Calculated properties

Task: estimate the DFT-r2SCAN result for the (10-11) surface of Rb6ZnTl6Sn6 (space group R-3).
Answer: VBM depth below vacuum 2.1 eV

Task: estimate the r2SCAN+rVV10 result for the (100) surface plane of CoAsTe (space group P2_13, #198) (without spin polarization).
Answer: VBM depth below vacuum 4.9 eV

Task: estimate the r2SCAN+rVV10 result for the (0001) surface plane of LiTaN2 (space group R-3m, #166).
Answer: VBM depth below vacuum 3.3 eV

Q: What does r2SCAN+rVV10 give for the (110) surface plane of chalcopyrite CuGaTe2?
A: The VBM depth below vacuum is 4.9 eV.

Task: estimate the r2SCAN+rVV10 result for the (110) surface plane of zincblende ZnS (space group F-43m, #216).
Answer: VBM depth below vacuum 6.3 eV
In experiments on the (110) surface of ZnS (F-43m), the ionisation energy is 7.5 eV ((110) face, photoemission).

Task: estimate the DFT-r2SCAN result for the (10-1) surface plane of Be3V2O8 (space group C2, #5).
Answer: VBM depth below vacuum 7.8 eV

Task: estimate the DFT-r2SCAN result for the (111) surface plane of Ga4SnS4 (space group Pa-3, #205).
Answer: VBM depth below vacuum 6.0 eV

Q: What does DFT-r2SCAN give for the (110) surface of Bi2MgO4 (space group P42/mbc)?
A: The VBM depth below vacuum is 6.3 eV.

Task: estimate the DFT-r2SCAN result for the (100) surface plane of Ba2Si5N8 (space group Pmn2_1, #31).
Answer: VBM depth below vacuum 5.0 eV

Task: estimate the DFT-r2SCAN result for the (112) surface plane of Na5Mn2AlF12 (space group P-1, #2).
Answer: VBM depth below vacuum 4.2 eV

Q: What does DFT-r2SCAN give for the (100) surface plane of Cu2CdGeSe2S2 (space group C2, #5)?
A: The VBM depth below vacuum is 5.0 eV.

Task: estimate the r2SCAN+rVV10 result for the (102) surface plane of HgBeTe2 (space group I-42d, #122).
Answer: VBM depth below vacuum 5.3 eV

Q: What does DFT-r2SCAN give for the (100) surface plane of TiB2O5 (space group Amm2, #38)?
A: The VBM depth below vacuum is 8.1 eV.

Q: What does DFT-r2SCAN give for the (0001) surface plane of CeSbNTe2 (space group R-3m, #166)?
A: The VBM depth below vacuum is 4.9 eV.

Q: What does r2SCAN+rVV10 give for the (100) surface plane of zircon-type NdPO4 (remark: 4f levels left out)?
A: The VBM depth below vacuum is 7.3 eV.

Q: What does DFT-r2SCAN give for the (100) surface plane of ramsdellite TiO2?
A: The VBM depth below vacuum is 7.9 eV.
As measured, TiO2 (phase not stated) has an ionisation energy of 7.3 eV.

Task: estimate the r2SCAN+rVV10 result for the (110) surface plane of chalcopyrite ZnGeAs2 (space group I-42d, #122).
Answer: VBM depth below vacuum 5.2 eV

Q: What does DFT-r2SCAN give for the (110) surface plane of monoclinic ZrMo2O8 (space group C2/c, #15)?
A: The VBM depth below vacuum is 9.2 eV.

Task: estimate the DFT-r2SCAN result for the (110) surface plane of chalcopyrite GaAlAs2.
Answer: VBM depth below vacuum 5.4 eV

Task: estimate the DFT-r2SCAN result for the (010) surface plane of TlTa3O8F2 (space group Cmmm, #65).
Answer: VBM depth below vacuum 6.7 eV

Q: What does DFT-r2SCAN give for the (110) surface plane of chalcopyrite BeSiN2?
A: The VBM depth below vacuum is 6.4 eV.

Q: What does DFT-r2SCAN give for the (001) surface plane of Ca2SnO4 (space group Pbca, #61)?
A: The VBM depth below vacuum is 4.8 eV.

Q: What does r2SCAN+rVV10 give for the (0001) surface of WSe2 (space group P-6m2)?
A: The VBM depth below vacuum is 5.3 eV.
Experimentally, WSe2 (P63/mmc) has an ionisation energy of 5.3 eV ((0001) face, photoemission).

Q: What does DFT-r2SCAN give for the (101) surface of NaCu2AsSe4 (space group I-42m)?
A: The VBM depth below vacuum is 4.7 eV.